DFT results

At the HSE06 with spin–orbit coupling level, 2H-tungsten diselenide (#194) shows a undoped Seebeck coefficient with scattering by density of states (600 K) of 203 μV/K. According to r2SCAN with spin–orbit coupling, Fe₄Ga (#87) has an orbital moments (spins along c, Fe) of 0.051 μB and an orbital moments (spins along a, Fe) of 0.057 μB. At the r2SCAN with spin–orbit coupling level, Sc2Fe2GeSiB (Cm) shows a magnetic anisotropy constant of 0.087 MJ/m³ and a magnetic anisotropy energy of 0.028 meV per magnetic atom. At the DFT (r2SCAN) level, the 197Au Mössbauer spectrum of Zr₂TiAu (#40) shows a quadrupole splitting (Au) of 0.12 mm/s, a field gradient Vzz (Au) of 1.03 ×10²¹ V/m² and a field gradient's asymmetry (Au) of 0.94. According to DFT (r2SCAN), VMnCoIr (#47) has a quadrupole coupling size (Mn) of 8.59 MHz and a highest NQR line (Mn) of 2.28 MHz. At the DFT (r2SCAN) level, YIr₂CuB (#123) shows a field gradient Vzz (Ir) of 23.7 ×10²¹ V/m², a field gradient's asymmetry (Ir) of 0.79, a quadrupole coupling size (Ir) of 468 MHz and a highest NQR line (Ir) of 257 MHz. According to r2SCAN with spin–orbit coupling, holes in ZnS (zinc sulfide) (#156) has a highest power factor over relaxation time (300 K) of 11 ×10¹⁰ W/(m K² s), a highest power factor over relaxation time (600 K) of 30 ×10¹⁰ W/(m K² s) and a highest power factor over relaxation time (900 K) of 52 ×10¹⁰ W/(m K² s). At the r2SCAN+rVV10 shifted to the HSE06 gap level, Cs6I5 (C2/m) shows a refractive index at 589 nm (along b) of 1.45, a refractive index at 589 nm (at 39° from a) of 1.45 and a refractive index at 589 nm (at 19° from c) of 1.48. According to DFT (r2SCAN), FeNi₂Pd₉ (#123) has a formation energy of -0.04 eV/atom. According to r2SCAN with HSE06 band edges, W/InGaAs₂(110) (remark: this method failed a lab check: a barrier's change between two contacts on one III–V crystal; this method failed a lab check: a barrier's change between two nitrides or other such compounds on Si or Ge) has an electron barrier of -0.21 eV. Measurements on YAl3(BO3)4 (R32) find a C12 of 211.4 GPa (295 K, ultrasonic pulse-echo). At the vdW-DF-cx level, huntite-type YAB shows an isotropic shear modulus of 84.3 GPa, an isotropic Young's modulus of 221 GPa and an elastic constant C12 of 202 GPa. At the DFT (r2SCAN) level, Ti₂Au₂In (#127) shows a field gradient Vzz (Au) of -10.8 ×10²¹ V/m² and a field gradient's asymmetry (Au) of 0.00.